First-principles data

| Crystal | Space group | Case | Theory | Remark | Result | experimental value |
|---|---|---|---|---|---|---|
| Tl3RuF6 | Fm-3m | - | PBE | - | atomic volume 20 Å³ per atom | - |
| GeSiO4 | Cmmm | +2% uniaxial strain along [100], other dimensions held | PET-OMat-S+D3(BJ) (machine-learned potential) | - | strain energy Es 5.521 meV atom⁻¹; σ_uniaxial (tensile > 0) 9.810 GPa | - |
| Sc2AgTiN4 (scandium silver titanium nitride) | No. 187 | -1% biaxial strain in the (0001) plane | revPBE | - | computed energy band gap 0.0 eV | - |
| wurtzite ZnSe | P63mc | started as wurtzite | Stillinger-Weber (force field) | - | C44 25.08 GPa; ν (Hill average) 0.311; polycrystalline P-wave velocity 4.333 km s⁻¹; transverse sound velocity vt of the polycrystalline aggregate 2.268 km s⁻¹; Debye temperature from elastic wave velocities 266.5 K | ZnSe (F-43m): longitudinal speed of sound = 4.27 km/s (298 K), transverse speed of sound = 2.46 km/s, Debye temperature = 271 K (calorimetric, low-temperature heat capacity); ZnSe (zinc blende, F-43m): Poisson's ratio = 0.28 |
| niobium monophosphide | No. 109 | +1.5% biaxial strain in the (110) plane | SevenNet-0 (machine-learned potential) | without LO-TO splitting | maximum zone-center phonon frequency (no LO-TO splitting) 303 cm⁻¹ | unstrained NbP (non-centrosymmetric body-centred tetragonal (NbAs type), I41md): highest zone-centre phonon = 389.2 cm⁻¹ (single crystal, 300 K, polarized micro-Raman) |
| GaAlNP | No. 160 | - | PET-MAD-S 1.6 (machine-learned potential) | - | E_f -0.3 eV atom⁻¹ | - |
| SnSi3C2Ge2 | P3m1 | -1% biaxial strain in the (0001) plane | LDA | - | density of states N(E) averaged over approximately EF ± 0.4 eV 0.144 states/eV per atom; strain energy Es 2.630 meV atom⁻¹; average in-plane normal stress (+ tensile, − compressive) -2.460 GPa | - |
| In4Al2N3P3 | No. 8 | - | PET-OMat-S (machine-learned potential) | without LO-TO splitting | maximum zone-center phonon frequency (no LO-TO splitting) 660 cm⁻¹ | - |
| ordered Mg0.4Zn0.6O | No. 44 | -0.75% biaxial strain in the (001) plane | LDA | - | computed min. direct gap 1.762 eV | Mg0.4Zn0.6O (alloy, wurtzite, P63mc): optical gap = 4.35 eV (film, 298 K, direct-gap plot, excitonic edge, barrier layer, optical transmittance) |
| L10 NiFe | P4/mmm | - | PBE | - | unit cell dimension a 2.514 Å; cell parameter along the c axis 3.576 Å; D_calc 8.412 g/cm3; mean distance to the closest neighbouring atom 2.514 Å; shortest Ni nearest-neighbor distance 2.514 Å | a = 2.533, c = 3.582 Å (tetrataenite, tetraauricupride type, primitive tetragonal cell, Z=1); NiFe (tetrataenite, P4/mmm): density = 8.28 g/cm³ |
| NaCr11O17 (sodium chromium oxide) | No. 160 | - | PBE+U | - | largest local magnetic moment (spin contribution) 3.580 Bohr magnetons | - |
| TiNb2CN2 | No. 107 | -1.6% uniaxial strain along [001] | PBE | - | average transverse strain 0.261 % | - |
| B2AlSb3 | No. 20 | - | PBEsol | - | transverse sound velocity vt of the polycrystalline aggregate 3.168 km s⁻¹; Debye temperature from elastic wave velocities 377.1 K | - |
| Ta3WC4 (tantalum tungsten carbide) | No. 15 | - | LDA | - | unit cell dimension a 10.76 Å; lattice parameter b 6.237 Å; cell parameter along the c axis 5.388 Å; D_calc 15.09 g/cm3; mean distance to the closest neighbouring atom 2.184 Å; lattice angle β of the conventional cell 109.5 degrees | - |
| Co6ZrSiGe5 | P6mm | at 5 GPa | MACE-MPA-0 (machine-learned potential) | - | atomic volume 13 Å³ per atom | - |
| mercury thiochromite | No. 227 | +1.5% uniaxial strain along [001], other dimensions held | PBE | - | density of states N(E) averaged over approximately EF ± 0.4 eV 0.047 states/eV per atom; spin polarization P close to the Fermi level 42.29 %; largest local magnetic moment (spin contribution) 3.041 Bohr magnetons | unstrained HgCr2S4 (Fd-3m): ordered moment = 2.7 μB (for Cr, 1.5 K, neutron powder diffraction) |
| ZrTi3Si4 | Pm | - | PBE | - | E_f -0.8 eV atom⁻¹ | - |
| MoSnSi (molybdenum tin silicide) | No. 153 | - | MACE-MPA-0 (machine-learned potential) | - | bulk modulus B0 182 GPa | - |
| dipotassium chromate | No. 63 | on the lattice of Ag2CrO4 | r²SCAN | - | frequency of the lowest Γ-point optical mode (negative values denote imaginary frequencies) -171.6 cm⁻¹ | - |
| aluminum(III) oxide | No. 148 | -4.5% biaxial strain in the (0001) plane, other dimensions held | HSE06 | - | computed min. direct gap 8.591 eV | unstrained Al2O3 (α, R-3c): band gap = 8.7 eV (single crystal) |
| In3Ag5O4 (indium silver oxide) | No. 12 | - | SevenNet-0 (machine-learned potential) | - | frequency of the lowest Γ-point optical mode (negative values denote imaginary frequencies) -62.73 cm⁻¹ | - |
| TiMoCo4 intermetallic | No. 51 | - | PET-OMat-S (machine-learned potential) | - | G_Hill 108.9 GPa; Hill-averaged Young's modulus 274.0 GPa; ν (Hill average) 0.259; polycrystalline P-wave velocity 6.206 km s⁻¹; transverse sound velocity vt of the polycrystalline aggregate 3.541 km s⁻¹; Debye temperature from elastic wave velocities 510.4 K | - |
| ordered Ge0.5Si2.5C | No. 25 | -0.5% biaxial strain in the (001) plane | PET-OMAD-S (machine-learned potential) | - | strain energy Es 0.342 meV atom⁻¹; average in-plane normal stress (+ tensile, − compressive) -0.776 GPa | - |
| Sr3Ti2SnO9 (strontium titanium tin oxide) | No. 123 | - | PBE0 | - | computed min. direct gap 4.448 eV | - |
| MgGa2As2 (magnesium gallium arsenide) | No. 166 | - | r²SCAN | - | density of states N(E) averaged over approximately EF ± 0.2 eV 0.066 states/eV per atom | - |
| Ge2ZrSiO6 | No. 38 | - | r2SCAN+rVV10 | - | mh* (harmonic average over directions) 0.862 m₀ | - |
| CoNiAu2Sn4 | P2/m | +2% biaxial strain in the (100) plane | r²SCAN | - | distance from Au to its farthest first-shell neighbor 2.893 Å; strain component in the direction normal to (100) -1.343 % | - |
| Mo3ReS8 (molybdenum rhenium sulfide) | - | nanosheet, -1% biaxial strain in its plane | PET-OMat-S (machine-learned potential) | - | strain energy Es 2.874 meV atom⁻¹; average in-plane stress (tensile positive) -1.585 N/m | - |
| 2H-copper scandium oxide | - | - | PBEsol | - | computed min. direct gap 2.340 eV | CuScO2 (3-layer polytype, R-3m): optical gap = 3.88 eV (powder, UV-vis absorption spectra) |
| Li5TaO5 (lithium tantalum oxide) | No. 12 | - | PET-MAD-S 1.6 (machine-learned potential) | - | atomic volume 10 Å³ per atom | - |
| Au3Ag3Sn2 | Pm | - | PBE | doubtful | density of states N(E) averaged over approximately EF ± 0.2 eV 0.311 states/eV per atom | - |
| Hf2Nb2VN5 (hafnium niobium vanadium nitride) | No. 139 | - | PW91 | doubtful: it includes the strain energy of another functional's geometry | E_f -1.5 eV atom⁻¹ | - |